CaZnSbH (#156)
functional: r2SCAN + spin-orbit coupling
Δ_SO: 0.53 eV
spin splitting of the valence band: 0.00 meV
spin splitting Δ_CB: 6 meV

CuNiSnO4 (#74)
functional: r2SCAN+U
Neel temperature: 51 K
magnetic transition temperature from mean-field theory (MFT): 92 K
Weiss constant θ: -62 K
bandwidth of spin-wave excitations: 50 meV
highest magnon speed: 9.2 km s⁻¹
slowest spin-wave velocity v_sw: 4.2 km s⁻¹

Rb2Sr(SeO3)2 (#166)
functional: r²SCAN
4p orbital population per Rb atom (occupied states): 6.0
DOS-weighted average of E − E_VBM over occupied Rb 4p states: -9.23 eV
4p orbital population per Se atom (occupied states): 2.2
DOS-weighted average of E − E_VBM over occupied Se 4p states: -4.63 eV
2p orbital population per O atom (occupied states): 5.0
DOS-weighted average of E − E_VBM over occupied O 2p states: -2.24 eV

Zr3Ni8Pt (R3m)
functional: r²SCAN
bare Drude plasma energy: 2.06 eV
first (lowest) plasmon energy: 14.38 eV
−ε′/ε″ (633 nm): 0.35
α_s (opaque sample): 36 %
luminous transmittance T_lum for a 10 nm thin film: 20 %
hyperbolic bandwidth: 0.00 eV

TiNiAu2 (Pmmn)
functional: r²SCAN
electronic DOS at the Fermi energy: 0.48 per eV per atom

GdFe6Ga6 (#71)
functional: r²SCAN
μ_0M_s: 0.38 T
P(E_F): 45 %
measured: Gd0.076923Fe0.461538Ga0.461538 (alloy, Immm): saturation moment per atom = 0.34 μB (5 K, SQUID)

Ba6Pt2AuN (#146)
functional: r²SCAN
5p orbital population per Ba atom (occupied states): 6.0
mean energy of the filled barium 5p states measured from the Fermi level: -13.99 eV
5d orbital population per Pt atom (occupied states): 9.5
mean energy of the filled platinum 5d states measured from the Fermi level: -2.85 eV
5d orbital population per Au atom (occupied states): 9.9
mean energy of the filled gold 5d states measured from the Fermi level: -4.56 eV

BeRe2O8 (P-3m1)
functional: r2SCAN + spin-orbit coupling
spin splitting of the valence band: 0.00 meV
valence-band linear Rashba/Dresselhaus spin-splitting coefficient: 0.00 eV Å
spin splitting Δ_CB: 0.00 meV
k-linear conduction-band spin-splitting coefficient: 0.00 eV Å